DFT results

r2SCAN gives Ge2TcSi21O48 (P1) a bulk modulus B of 40 GPa.
r²SCAN+rVV10 gives antifluorite Mg2Ge a bulk modulus B of 57 GPa. Measurements on it find a bulk modulus of 54.6 GPa (single crystal, from measured single-crystal elastic constants).